DFT results

formula; symmetry; case; observed; theory; remark; result
Cd1 Hg3 Se2 Te2; R3m; -; -; PBEsol; without LO-TO splitting; highest phonon wavenumber at q = 0 (without LO–TO splitting) 168 cm-1
Hf1 N7 Ti4 Zr2; R3m; B at the N position (site 7 of 7), B doping level: 4.76%; -; LDA; -; DOS near EF (about ±0.4 eV) 0.370 states/eV per atom
Bi1 Cl6 Mg1 Rb1; P312; neutral Li interstitial defect, 27-atom supercell, elemental reference states; -; PBEsol; -; defect formation energy -0.54 eV
As2 Ga1 Pd7; I4/mmm; -; -; MACE-MPA-0 (machine-learned potential); -; "c44 53.89 GPa; ν_VRH 0.358; polycrystalline longitudinal sound velocity 4.435 km s⁻¹; shear sound speed (polycrystalline) 2.085 km s⁻¹; Debye characteristic temperature from elastic data 275.7 K"
Cs2TlCl5; I4mm; (100) surface, 7.7 Å film; -; SOGGA; -; calculated smallest direct gap 2.705 eV
Ge2 N1 Sc4; I4/mmm; -; -; r2SCAN; -; DOS near EF (about ±0.4 eV) 0.650 states/eV per atom
As3 Nb5 P3 Ta1; Imm2; neutral Ta monovacancy, supercell of 48 atoms; -; PBEsol; -; DOS near EF (about ±0.4 eV) 0.398 states/eV per atom
Cd2 Hg2 Mg1 S5; Imm2; neutral Cd monovacancy (site 2 of 2), 30-atom supercell, elemental reference states; -; r2SCAN+D4; doubtful: it includes the strain energy of another functional's geometry; defect formation energy 4.51 eV
(11-20)-oriented Mg1 Pb1 S1 Se1 surface; P-6m2; 4.0 Å thick layer; -; r2SCAN; -; EA 3.16 eV
1T-palladium diselenide; -; freestanding sheet, 3 layers thick; PdSe2 (puckered pentagonal layered, Pbca): work function = 4.88 eV (film, 20 layers, Kelvin probe force microscopy); r2SCAN+rVV10; -; work function 5.32 eV
yttrium disilicide (YSi2); -; (110)-oriented film, ca. 8 Å thick, outermost yttrium exchanged for lanthanum; -; HISS+SOC; -; calculated band gap 0.00 eV
Na4 S2 Se6 Sn1 Ti1 Zn2; Cm; -; -; BEEF-vdW; doubtful: it includes the strain energy of another functional's geometry; heat of formation -0.89 eV/atom
(010)-oriented Br1 Na1 O2 surface; P21/c; 5.7 Å thick layer; -; r2SCAN; -; EA 2.44 eV
(100)-oriented Ga1 In1 N3 Y1 surface; P21; 10.6 Å thick layer; -; HSE06; -; calculated band gap 2.37 eV
Cu2 Ga1 Pt5; Pbam; -; -; HSE06; -; DOS near EF (about ±0.4 eV) 0.417 states/eV per atom
Al2CO; I-42d; (110) surface, 7.8 Å film; -; HSEsol; doubtful: it includes the strain energy of another functional's geometry; surface formation energy 2.13 J m-2